{"formula": "Ba3Rh2O9", "sg": "R-3c", "xc": "HSE06", "computed smallest valence-to-conduction band separation at the same k-point [eV]": 2.17}
{"formula": "Cu2GeTe2Se", "sg": "Cmc2_1", "xc": "HSE06", "computed smallest valence-to-conduction band separation at the same k-point [eV]": 0.59, "computed band gap with SOC [eV]": 0.27, "computed smallest same-k valence-to-conduction gap with SOC [eV]": 0.44}
{"formula": "Y3ScS6", "sg": "R-3", "xc": "HSE06", "computed smallest valence-to-conduction band separation at the same k-point [eV]": 3.55, "computed band gap with SOC [eV]": 3.47}
{"formula": "C3H8ClNO2", "sg": "P2_1/c", "xc": "HSE06", "computed smallest valence-to-conduction band separation at the same k-point [eV]": 6.08, "computed band gap with SOC [eV]": 5.94}
{"formula": "Ca2SiO4", "sg": "C2/c", "xc": "HSE06", "computed smallest valence-to-conduction band separation at the same k-point [eV]": 6.00, "computed band gap with SOC [eV]": 6.00}
{"formula": "La(SeO3)2", "sg": "P2_1/c", "xc": "HSE06", "computed smallest valence-to-conduction band separation at the same k-point [eV]": 1.57}
{"formula": "C4H6BF4LiO2", "sg": "P2_12_12_1", "xc": "HSE06", "computed smallest valence-to-conduction band separation at the same k-point [eV]": 7.49, "computed band gap with SOC [eV]": 7.47}
{"formula": "Ag3CrF6", "sg": "R-3c", "xc": "HSE06", "computed smallest valence-to-conduction band separation at the same k-point [eV]": 3.55}
{"formula": "chalcopyrite AgAlS2", "sg": "I-42d", "xc": "GW (G0W0 from r2SCAN)", "computed smallest valence-to-conduction band separation at the same k-point [eV]": 3.43, "Z(VBM)": 0.78, "Z_CBM": 0.81, "computed band gap with SOC [eV]": 3.42, "computed smallest same-k valence-to-conduction gap with SOC [eV]": 3.42, "observed": "band gap = 3.13 eV (single crystal, room-temperature gap), band gap = 3.13 eV (chalcopyrite)"}
{"formula": "Li2UMoO6", "sg": "P1", "xc": "HSE06", "computed smallest valence-to-conduction band separation at the same k-point [eV]": 1.63}
{"formula": "Pm2O3", "sg": "Ia-3", "xc": "HSE06", "remark": "4f levels left out", "computed smallest valence-to-conduction band separation at the same k-point [eV]": 5.23}
{"formula": "Zn2SnTa2O8", "sg": "C2/c", "xc": "HSE06", "computed smallest valence-to-conduction band separation at the same k-point [eV]": 3.72, "computed band gap with SOC [eV]": 3.69, "computed smallest same-k valence-to-conduction gap with SOC [eV]": 3.71}
{"formula": "Co3S4", "sg": "C2/m", "xc": "HSE06", "computed smallest valence-to-conduction band separation at the same k-point [eV]": 1.30}
{"formula": "Sr2Ag2USe5", "sg": "C2/m", "xc": "r2SCAN+rVV10", "computed smallest valence-to-conduction band separation at the same k-point [eV]": 0.82, "computed band gap with SOC [eV]": 0.40}
{"formula": "La2NiPuO8", "sg": "P-1", "xc": "HSE06", "computed smallest valence-to-conduction band separation at the same k-point [eV]": 2.35}
{"formula": "Li2BaGeTeS3", "sg": "Cm", "xc": "HSE06", "computed smallest valence-to-conduction band separation at the same k-point [eV]": 2.38, "computed band gap with SOC [eV]": 2.34, "computed smallest same-k valence-to-conduction gap with SOC [eV]": 2.34}
{"formula": "BiMn3(BO3)4", "sg": "C2", "xc": "r2SCAN+U", "computed smallest valence-to-conduction band separation at the same k-point [eV]": 1.38, "computed band gap with SOC [eV]": 1.34}
{"formula": "LiAlI4", "sg": "I-4", "xc": "HSE06", "computed smallest valence-to-conduction band separation at the same k-point [eV]": 4.68, "computed band gap with SOC [eV]": 4.28, "computed smallest same-k valence-to-conduction gap with SOC [eV]": 4.34}
{"formula": "Hf2CoRhAs2", "sg": "Pm", "xc": "HSE06", "computed smallest valence-to-conduction band separation at the same k-point [eV]": 1.51, "computed band gap with SOC [eV]": 1.34, "computed smallest same-k valence-to-conduction gap with SOC [eV]": 1.50}
{"formula": "(VO)2P2O7", "sg": "Pbcn", "xc": "HSE06", "computed smallest valence-to-conduction band separation at the same k-point [eV]": 3.60}
{"formula": "Ra3CaSn2O6", "sg": "P-3m1", "xc": "HSE06", "computed smallest valence-to-conduction band separation at the same k-point [eV]": 2.82, "computed band gap with SOC [eV]": 2.51, "computed smallest same-k valence-to-conduction gap with SOC [eV]": 2.80}
{"formula": "Pu2(CN2)3", "sg": "C2/m", "xc": "HSE06", "computed smallest valence-to-conduction band separation at the same k-point [eV]": 2.76}
{"formula": "LiPbPuCl6", "sg": "P-31c", "xc": "HSE06", "computed smallest valence-to-conduction band separation at the same k-point [eV]": 3.56}
{"formula": "PX-phase PbTiO3", "xc": "HSE06", "computed smallest valence-to-conduction band separation at the same k-point [eV]": 3.51, "computed band gap with SOC [eV]": 3.46, "computed smallest same-k valence-to-conduction gap with SOC [eV]": 3.46}
{"formula": "Li2EuGeO2S2", "sg": "C2", "xc": "HSE06", "computed smallest valence-to-conduction band separation at the same k-point [eV]": 2.77}
{"formula": "In2GeI8", "sg": "C2/m", "xc": "HSE06", "computed smallest valence-to-conduction band separation at the same k-point [eV]": 2.52, "computed band gap with SOC [eV]": 2.22, "computed smallest same-k valence-to-conduction gap with SOC [eV]": 2.30}
{"formula": "NaAgCdCl4", "sg": "Imma", "xc": "r2SCAN+rVV10", "computed smallest valence-to-conduction band separation at the same k-point [eV]": 2.93}
{"formula": "Na2CdThS4", "sg": "P2/m", "xc": "HSE06", "computed smallest valence-to-conduction band separation at the same k-point [eV]": 3.04, "computed band gap with SOC [eV]": 2.92, "computed smallest same-k valence-to-conduction gap with SOC [eV]": 3.04}
{"formula": "Ba2La2MgTi3O12", "sg": "R-3m", "xc": "HSE06", "computed smallest valence-to-conduction band separation at the same k-point [eV]": 3.93, "computed band gap with SOC [eV]": 3.92}
{"formula": "CsNa(ClO3)2", "sg": "C2/c", "xc": "r²SCAN", "computed smallest valence-to-conduction band separation at the same k-point [eV]": 5.81}
{"formula": "CsIrF6", "sg": "P-1", "xc": "HSE06", "computed smallest valence-to-conduction band separation at the same k-point [eV]": 2.00}
{"formula": "BaSrHfSnO6", "sg": "F-43m", "xc": "GW (G0W0 from r2SCAN)", "computed smallest valence-to-conduction band separation at the same k-point [eV]": 6.40, "Z(VBM)": 0.77, "Z_CBM": 0.84, "computed band gap with SOC [eV]": 6.40, "computed smallest same-k valence-to-conduction gap with SOC [eV]": 6.40}